First-principles data

We ran r²SCAN on NbW (space group #65) and found that its volume is 16.8 A^3/atom.
When Mg3P2 (Ia-3) is measured, the formation enthalpy is -464.6 kJ/mol, or -0.9631 eV/atom (298 K, relative to white phosphorus). We ran PET-OMat-S (machine-learned potential) on magnesium phosphide (space group #164) and found that its ΔEf is -0.65 eV/atom.
When CoFe2MnNi8 (space group #25) is calculated with PET-OMat-S (machine-learned potential), the volume is 11.1 A^3/atom.
When ordered In0.25Ga0.25Al0.5P (space group #156) is calculated with PET-OMat-S (machine-learned potential) (remark: without LO-TO splitting), the maximum zone-center phonon frequency (no LO-TO splitting) is 433 cm⁻¹.
When scandium aluminate (space group #161) (-3.6% axial strain along [0001] at fixed cross-section) is calculated with GGA-PBEsol, the strain energy Es is 10.68 meV/atom and the axial stress under uniaxial loading (tensile positive) is -9.283 GPa.
We ran GGA-PBE on SbGaPAs (space group R3m) and found that its volume is 28.5 A^3/atom.
When tungsten disilicide (space group #225) is calculated with GGA-PBEsol, the N(E) within ~0.2 eV of EF is 0.724 states/eV per atom and the relative energy vs. the P6222 polymorph is 856.7 meV/atom.
When ordered Ge0.5Si2.5N4 (space group #6) (-1% uniaxial deformation along [010]) is calculated with GGA-PBEsol, the conduction-band effective mass is 0.75 m0.
We ran LDA on Na2AlBC2 (space group P-6m2) (at 2 GPa) and found that its calculated electronic band gap is 0.00 eV.
When CuPt-type In0.5Ga0.5As (+1% biaxial strain parallel to (0001)) is calculated with PET-OMAD-S (machine-learned potential), the wavenumber of the lowest-lying optical phonon at the Brillouin zone centre (negative if imaginary) is 45.31 cm⁻¹.
When pyrochlore yttrium hafnate (space group #227) (+2% axial strain along [001] at fixed cross-section) is calculated with r²SCAN, the nearest-neighbor distance averaged over all atoms is 2.124 Å, the shortest O nearest-neighbour distance is 2.065 Å and the longest center-to-vertex distance in the O coordination polyhedron is 2.275 Å.
When PtSn2Te6 (space group #164) is calculated with PBE+D3(BJ), the ΔEf is -0.23 eV/atom.
Experimentally, Gd2O3 (Ia-3) has a formation enthalpy of -1820 kJ/mol. We ran r²SCAN on Gd2O3 (space group Ia-3) (remark: doubtful: it includes the strain energy of another functional's geometry) and found that its ΔEf is -3.72 eV/atom.
When Fe3Pt3ScTa (space group #115) (+2% biaxial strain parallel to (001)) is calculated with GGA-PBE, the magnetization M is 0.71 μB per atom.
When CuK5Sb2 (space group #166) (+2.4% biaxial strain parallel to (0001)) is calculated with r2SCAN+D3(BJ)-ATM (remark: without LO-TO splitting), the maximum zone-center phonon frequency (no LO-TO splitting) is 247 cm⁻¹.
We ran rigid-ion Morse (force field) on ordered Mg0.4Zn0.6O (space group #44) (-0.75% biaxial strain parallel to (001)) and found that its volume is 11.8 A^3/atom.
We ran SevenNet-l3i5 (machine-learned potential) on GeSiO4 (space group P1) (P1 order with 50% unlike pairs) (remark: doubtful: the cells may differ in a second way, such as a distortion that only some of them made, so their differences needn't come from the stated change) and found that its volume is 16.3 A^3/atom.
As measured, LaFeO3 (orthorhombic perovskite, Pnma) at ambient pressure has a saturation moment per atom of 0.0088 μB (single crystal, in a saturating field, weak ferromagnetic moment of canted antiferromagnet). When cubic lanthanum ferrite (space group #221) (under 5 GPa) is calculated with GGA-PBE (remark: doubtful), the magnetization M is 0.54 μB per atom.
When Fe4Co3Pt (space group P4/mmm) is calculated with GGA-PBEsol, the crystal density is 10.56 g/cm^3, the nearest-neighbor distance averaged over all atoms is 2.452 Å, the unit-cell edge length a is 2.747 Å, the cell parameter along the c axis is 12.39 Å and the ⟨d⟩ from the Pt site to its 8 NNs is 2.663 Å.
We ran revPBE+D3 on GaAlN2 (space group P3m1) and found that its calculated electronic band gap is 2.72 eV.
We ran GGA-PBEsol on GaInO3 (space group #12) and found that its conduction-band effective mass is 0.18 m0.
Experiment gives CoPt (P4/mmm) a formation enthalpy of -25 kJ/mol (thermochemical compilation). We ran LDA on CoPt (space group #194) and found that its ΔEf is 0.02 eV/atom.
When KO6ScTi2 (space group #123) is calculated with GGA-PBE, the calculated electronic band gap is 1.40 eV.
When AlN3Sc2 (space group #71) is calculated with HSE, the calculated electronic band gap is 1.56 eV.